Simulation summary

gaspéite (nickel(II) carbonate) by DFT (PBE) => average volume per atom 9 Å³ per atom [lab value: volume 8.98 Å³/atom (diffraction)]